{"formula": "roquesite (InCuS2)", "measured": "bulk modulus 75 GPa", "xc": "PET-OMAD-S (machine-learned potential)", "compression modulus [GPa]": 72}
{"formula": "CuNaSe", "sg": "P6_3/mmc", "xc": "OFR2", "remark": "doubtful: the gap is so narrow that the bands may be inverted", "directionally averaged hole effective mass (harmonic mean) [m_0]": 0.117}